Zr2Pt2AlBi (Fdd2), Au substituting for Pt, 1 in 8 by DFT-HSE06 -> calculated E_LUMO − E_HOMO 0.000 eV
SiBiSe3 (R-3), In substituting for Si, 1 in 6 by DFT (LDA) (remark: doubtful: it includes the strain energy of another functional's geometry) -> substitution energy E_sub 0.8 eV
tetragonal YSc2Pt9 (P4/mmm), tungsten on the scandium site (W(Sc)), substituted fraction x = 1/4 by DFT-HSE06 (remark: doubtful: it includes the strain energy of another functional's geometry) -> substitution energy E_sub 3.1 eV
trigonal NbB2 (P-3m1), lead on the niobium site (Pb(Nb)), substituted fraction x = 1/18 by PET-OMat-S (machine-learned potential) -> substitution energy E_sub 7.8 eV
Nb5Au2 (I4/mmm), neutral Nb vacancy (next to 14 Nb), 35-atom cell by DFT-PBEsol -> electronic DOS in a window of about ±0.4 eV centered on the Fermi energy 0.955 states/eV per atom
monoclinic Ag2GeS3 (001) (P2_1/c), 11.7 Å thick by DFT-HSE06 -> calculated VBM–CBM gap 2.8 eV; vs measured: bulk Ag2GeS3 (Cmc21): band gap = 1.98 eV (optical absorption edge)
Al3AsSb2 (I-4m2), neutral Sb vacancy, 54-atom cell, from the pure elements by r²SCAN+D3(BJ) (remark: doubtful) -> E_f 3.7 eV
monoclinic Ta4CN (010) (C2/m), 6.2 Å thick by DFT-HSE06 -> vacuum work function 3.5 eV
tetragonal VIrRh2 (P4/mmm), neutral carbon in an interstitial position (C(i)), 32-atom host supercell by DFT-r2SCAN -> greatest distance moved by any host atom 0.109 angstrom
VTeSe4 (C2/m) by rVV10 -> electronic DOS in a window of about ±0.4 eV centered on the Fermi energy 0.499 states/eV per atom, spin polarization around the Fermi energy 67.37 %, maximum local spin moment 1.331 μ_B
Sc5Bi4Te (I4/m) by r²SCAN+D3(BJ) -> electronic DOS in a window of about ±0.4 eV centered on the Fermi energy 0.351 states/eV per atom
SrMg4Y3 (P4/mmm), Cd substituting for Mg, 1 in 16 by MS0 -> electronic DOS in a window of about ±0.4 eV centered on the Fermi energy 0.890 states/eV per atom
trigonal W2MoSe2Te4 (P3m1), neutral molybdenum vacancy (V(Mo)), pure-element reservoirs, 36-atom supercell by DFT (LDA) (remark: doubtful: it includes the strain energy of another functional's geometry) -> E_f 3.2 eV
PtAu5Sn6Sb6 (P1), middle pair by DFT-PBEsol (remark: doubtful: the reference from which the result counts may be unsound) -> pair interaction energy (negative = attractive) -0.083 eV
Sc2ZrCoCu2Al3 (Amm2), (010) surface, 11.3 Å film by DFT-PBEsol -> surface energy 1.7 J/m^2
tetragonal Ni2CuAl (I-4m2) by DFT-PBEsol -> electronic DOS in a window of about ±0.4 eV centered on the Fermi energy 0.698 states/eV per atom
trigonal Cs2KI3 (P-3m1) by EV93 -> calculated direct band gap 4.510 eV
rhombohedral Ba2LaTaO6 (R-3), palladium on the tantalum site (Pd(Ta)), substituted fraction x = 1/4 by optB86b-vdW (remark: doubtful: it includes the strain energy of another functional's geometry) -> substitution energy E_sub 10.1 eV
orthorhombic ordered PbSi0.5Ge3.5 (Imm2) by DFT-PBEsol -> ΔHf 0.2 eV/atom
orthorhombic SrCdH4F8 (F222) by SevenNet-l3i5 (machine-learned potential) -> Hill-averaged shear modulus GH 16.72 GPa, E_Hill 45.49 GPa, max. Γ phonon freq. (computed cell) 1662 cm⁻¹, mixing energy relative to SrH2F4 and CdH2F4 in the Fddd structure -0.201 meV/atom, ν_VRH 0.360, longitudinal wave speed cL in a polycrystal 4.647 km s⁻¹
tetragonal MnFeCoPd (P4mm) by PET-OMat-S (machine-learned potential) (remark: doubtful: it relaxed to a cell whose proportions differ from the given one's by over 8%) -> ΔHf 0.0 eV/atom
Ca4AuGa3 (Pmm2), Ag substituting for Au, 1 in 4 by DFT-r2SCAN -> electronic DOS in a window of about ±0.4 eV centered on the Fermi energy 0.612 states/eV per atom
MgPt7 (Fm-3m), Fe substituting for Pt (next to 12 Pt), 14.3% Fe by PBEsol+DMFT -> largest local d moment surviving at long times in the paramagnet 2.841 μ_B, maximum instantaneous local moment of a d shell 3.002 μ_B
Ag6Cu (R-3m), (11-20) surface, 5.7 Å film by PET-MAD-S 1.6 (machine-learned potential) -> surface energy 1.1 J/m^2